DFT results

With r²SCAN, we obtain for a (103)-oriented MnWB surface in Fmmm a work function of 4.6 eV. Calculations on WCrO₂Cl₄ in C2/m with r2SCAN+U+rVV10 yield a shear modulus of 32 GPa and a Young's modulus of 79 GPa. Calculations on AuGeSe₃ in C2/m with r2SCAN+rVV10 yield a net moment of 0.0 μB per atom. Calculations on FeMn₂Nb₃C in Fd3̄m with r²SCAN yield a shear modulus of 116 GPa and a Young's modulus of 285 GPa. Calculations on SrTiO in P2/c with r²SCAN yield a volume of 17 Å³ per atom. In experiments on CoKO2 (P4/nmm), the volume is 14.36 Å³/atom (diffraction). Calculations on CoKO₂ in P4/nmm with HSE yield a volume of 14 Å³ per atom. Calculations on Cu2Hf2O5 in C2/m with r²SCAN yield a volume of 14 Å³ per atom. Calculations on Sc₄As₂S₃ in C2/m with r2SCAN+rVV10 yield a volume of 21 Å³ per atom.